{"formula": "SnGeO₄(010) surface", "sg": "P2₁/c", "case": "7.4 Å film", "xc": "PBEsol", "mean nearest-neighbor separation [Å]": 1.883, "slab thickness d between the centres of the outermost atoms [Å]": 6.630, "shortest interatomic distance [Å]": 1.778}
{"formula": "Zr₃TaC₄", "sg": "Pm3̄m", "xc": "MACE-MPA-0 (machine-learned potential)", "volume per atom [Å³/atom]": 12.6}
{"formula": "GeBi₂Se₂Te₂(101̄1) surface", "sg": "R3̄m", "case": "10.7 Å film", "xc": "optB88-vdW", "remark": "doubtful", "WF [eV]": 4.70}
{"formula": "ZrGe", "case": "(10-10) film, about 10 Å thick, with Si for the outermost Ge", "xc": "PBE", "calculated bandgap energy [eV]": 0.00}
{"formula": "Zn₅S₃Te₂", "sg": "C2", "case": "neutral V_Te, 40-atom cell", "xc": "HSEsol", "calculated widest band gap in the vicinity of the Fermi level [eV]": 2.556, "calculated HOMO-LUMO gap [eV]": 2.556}
{"formula": "VW₂N₃", "sg": "Amm2", "xc": "PBE", "remark": "without LO-TO splitting", "top zone-centre optical mode [1/cm]": 601}
{"formula": "In₃Se₂S", "sg": "Cm", "xc": "PBE+D3(BJ)", "calculated minimum vertical band gap [eV]": 0.485}
{"formula": "aluminum arsenide", "case": "slab model of the (101̄0) surface, about 14 Å thick, with P for the outermost As", "xc": "HSE06", "conduction band minimum below the vacuum level [eV]": 3.72}
{"formula": "AlGa₃P₄", "sg": "P4̄3m", "xc": "PBE", "volume per atom [Å³/atom]": 21.2}
{"formula": "Zr₂Ga", "sg": "I4/mcm", "xc": "PET-OMAD-S (machine-learned potential)", "formation energy per atom [eV per atom]": -0.50, "experiment": "formation enthalpy = -160.2 kJ/mol (powder, high-temperature direct synthesis calorimetry)"}
{"formula": "HfTi₂", "sg": "P3̄m1", "case": "neutral V_Ti (next to 12 Ti), 24-atom cell", "xc": "PBEsol", "remark": "doubtful: the average over energy may be far from the value at the Fermi level itself, and can even change the other way", "N(E) within ~0.4 eV of EF [states/eV per atom]": 1.177}
{"formula": "Na2NBr", "sg": "P-6m2", "case": "neutral Na vacancy (next to 3 Br, 3 N and 3 Na), 32-atom cell", "xc": "PBEsol", "average outward displacement of the defect's nearest neighbors [Å]": -0.127, "displacement d_max of the most displaced host atom [Å]": 0.645}
{"formula": "MoAs2", "sg": "C2/m", "xc": "PBEsol", "avg. distance from As to its 6 NNs [Å]": 2.652}
{"formula": "Zn₃S₂Se", "sg": "Imm2", "xc": "PBE0@PBE", "calculated bandgap energy [eV]": 3.67}
{"formula": "calcium hexaboride", "sg": "Pm3̄m", "case": "C_B, 4.17% C", "xc": "r2SCAN", "unit cell dimension a [Å]": 4.114, "average of the 5 shortest interatomic distances from the doping site [Å]": 1.665, "relative variation of the volume per atom [%]": -1.897}
{"formula": "Hf₂TiSnS₈", "sg": "Cm", "case": "2D sheet, 1 layer", "xc": "r2SCAN", "calculated bandgap energy [eV]": 0.95}